Calculated properties

bismuth chloride (Pm-3m), +1% (001) biaxial strain; HSEsol; calculated direct gap Eg,dir 1.584 eV
Tl2Na3Ag3Se4 (Cm); AM05; calculated direct gap Eg,dir 1.155 eV
Pb3Ge2Se5 (R-3m); r²SCAN+rVV10; calculated direct gap Eg,dir 0.299 eV; vs measured: Pb0.6Ge0.4Se (alloy, Fm-3m): band gap 0.4 eV (295 K, optical absorption edge)
ordered AlP0.25As0.75 (Pmm2), +3% biaxial strain in (001), no Poisson relaxation; LAK; calculated direct gap Eg,dir 2.102 eV